WC gives AlCu3Ni2 [Pm, #6] ((001) in-plane biaxial strain of +2.4%) a D(E) averaged from about 0.4 eV below to about 0.4 eV above E_F of 0.786 states/eV per atom, a spin polarisation of the electronic states near the Fermi level of -24.65 % and a maximum local spin moment of 0.369 μB.

WC gives hcp Co [P63/mmc, #194] a magnetic moment of 1.6 μB/atom. Experiment gives it a saturation moment per atom of 1.7 μB (hcp).

r2SCAN predicts that MgO6Sn2Zn [R3, #146] (fixed CdZnSn2O6 cell) has a directional harmonic mean hole mass ⟨1/m_h*⟩⁻¹ of 2.400 m_0.

PBEsol predicts that 15R-SiC [R3m] has a directional harmonic mean hole mass ⟨1/m_h*⟩⁻¹ of 0.618 m_0. Experimentally, SiC (α, hexagonal, P63mc) has a hole mass of 1 m_e.

PET-OMat-S (machine-learned potential) gives a two-dimensional (2D) nanosheet of GeSb2Te4 (+4% uniaxial strain along the shortest lattice vector, other dimensions fixed) a total energy per atom referenced to zero strain of 6.581 meV/atom and a σ_2D (uniaxial, tensile positive) of 2.281 N/m.

revPBE predicts that Be3HgO4 [I-42m, #121] (remark: doubtful) has a directional harmonic mean hole mass ⟨1/m_h*⟩⁻¹ of 1.962 m_0.

PBEsol predicts that rhombohedral FeF3 [R-3c] has an a-axis lattice constant of 5.201 Å, a c of 13.42 Å, a D_calc of 3.577 g/cm^3, an average nearest-neighbor distance ⟨d_NN⟩ of 1.935 Å, a smallest first-neighbour distance of fluorine of 1.935 Å and a maximum distance from F to its first-shell neighbors of 1.935 Å. Experimentally, it has a = 5.203 Å (295 K, time-of-flight neutron powder diffraction) and a density of 3.52 g/cm³ (293 K).

PBEsol predicts that sidorenkite (CMnNa3O7P) ([010] axis strained uniaxially by +0.8%) has a maximum local spin moment of 4.376 μB, a total energy per atom referenced to zero strain of 0.145 meV/atom and a uniaxial tensile stress (negative in compression) of 0.650 GPa.